DFT results

Task: estimate the r2SCAN+rVV10 result for Lu2GeTe in I41/amd, tetragonal.
Answer: average volume per atom 25.5 Å3/atom

Task: estimate the r²SCAN result for L21 Ni2TiGa.
Answer: average volume per atom 12.4 Å3/atom
Experimentally, it has a volume of 12.71 Å³/atom (diffraction).

Task: estimate the r²SCAN result for CdAlSbS in Pna21, orthorhombic.
Answer: average volume per atom 26.9 Å3/atom

Task: estimate the r²SCAN result for SmCuO2 in R-3m, rhombohedral.
Answer: average volume per atom 16.5 Å3/atom
Measurements on it find a volume of 16.51 Å³/atom (diffraction).

Task: estimate the r²SCAN result for Bi16Ti15VO56 in P-1, triclinic.
Answer: average volume per atom 12.8 Å3/atom

Q: What does r²SCAN give for Sc2MnOs3 in P63/mmc, hexagonal?
A: The average volume per atom is 16.3 Å3/atom.

Q: What does r2SCAN+rVV10 give for TaFe2B2 in Cmmm, orthorhombic?
A: The average volume per atom is 10.1 Å3/atom.

Q: What does r²SCAN give for Zr5SiSb3 in P63/mcm, hexagonal?
A: The average volume per atom is 21.0 Å3/atom.

Q: What does r²SCAN give for KCu7P16 in P1, triclinic?
A: The average volume per atom is 17.6 Å3/atom.

Q: What does r²SCAN give for CuAl3As2Se2 in P-4m2, tetragonal?
A: The average volume per atom is 22.2 Å3/atom.

Task: estimate the r2SCAN+rVV10 result for Mg3In2Se6 in R3, rhombohedral.
Answer: average volume per atom 27.7 Å3/atom

Q: What does r2SCAN+rVV10 give for K3Sc(PO4)2 in P-3m1, trigonal?
A: The average volume per atom is 13.7 Å3/atom.
Experimentally, K3Sc(PO4)2 (P-3) has a volume of 13.99 Å³/atom (293 K, diffraction).

Task: estimate the r²SCAN result for TiV6W5 in Immm, orthorhombic.
Answer: average volume per atom 14.5 Å3/atom

Task: estimate the r2SCAN+rVV10 result for PbGeS2 in R3m, rhombohedral.
Answer: average volume per atom 23.0 Å3/atom

Q: What does r2SCAN+rVV10 give for Bi2MoO4(TeO3)2 in C2/c?
A: The average volume per atom is 14.3 Å3/atom.

Task: estimate the r2SCAN+rVV10 result for Zr2GeTe in R3m, rhombohedral.
Answer: average volume per atom 22.4 Å3/atom

Q: What does r²SCAN give for VAl5 in P6322?
A: The average volume per atom is 15.1 Å3/atom.

Q: What does r2SCAN+rVV10 give for FeCo4Al in P3m1, trigonal?
A: The average volume per atom is 11.3 Å3/atom.

Q: What does r²SCAN give for Mg10Ga4H in I222 (no spin)?
A: The average volume per atom is 19.0 Å3/atom.

Task: estimate the r2SCAN+rVV10 result for AgSb2Te4 in R-3m, rhombohedral.
Answer: average volume per atom 29.9 Å3/atom

Task: estimate the r²SCAN result for ordered Cu2Hg0.6Cd0.4SnS4 in C2, monoclinic.
Answer: average volume per atom 21.3 Å3/atom

Q: What does HSE give for La2W3O12 in Pbcn?
A: The average volume per atom is 24.0 Å3/atom.

Q: What does r2SCAN+rVV10 give for CdSiP2 in P-4m2?
A: The average volume per atom is 21.0 Å3/atom.

Q: What does r²SCAN give for Sc2Te3 (scandium sesquitelluride) in Fddd, orthorhombic (no spin)?
A: The average volume per atom is 30.4 Å3/atom.
Measurements on Sc2Te3 (Fddd) find a volume of 29.41 Å³/atom (298 K, diffraction).

Q: What does r²SCAN give for ordered Cu2Te0.5Se2.5 in Pmmn, orthorhombic?
A: The average volume per atom is 21.0 Å3/atom.

Task: estimate the r2SCAN+U result for Sr2GdCu3O7 in Pmmm, orthorhombic.
Answer: average volume per atom 12.7 Å3/atom

Q: What does r2SCAN+U+rVV10 give for Cu2VO5 in P21/c?
A: The average volume per atom is 12.5 Å3/atom.

Q: What does HSE give for LaTiSbO6 in P312, trigonal?
A: The average volume per atom is 13.5 Å3/atom.

Task: estimate the r2SCAN+rVV10 result for Ruddlesden-Popper Ba2PbO4 in I4/mmm.
Answer: average volume per atom 17.5 Å3/atom
In the lab, Ba2PbO4 (I4/mmm) shows a volume of 17.53 Å³/atom (diffraction).

Task: estimate the r2SCAN+rVV10 result for CdIn2S4 in Fd-3m.
Answer: average volume per atom 22.9 Å3/atom
Experiment gives it a volume of 22.48 Å³/atom (diffraction).

Q: What does r2SCAN+D4 give for Sm2(SeO3)3 (samarium(III) selenite) in P-1, triclinic?
A: The average volume per atom is 14.8 Å3/atom.

Task: estimate the r²SCAN result for Nb3Mo2Ru in Cmmm.
Answer: average volume per atom 16.4 Å3/atom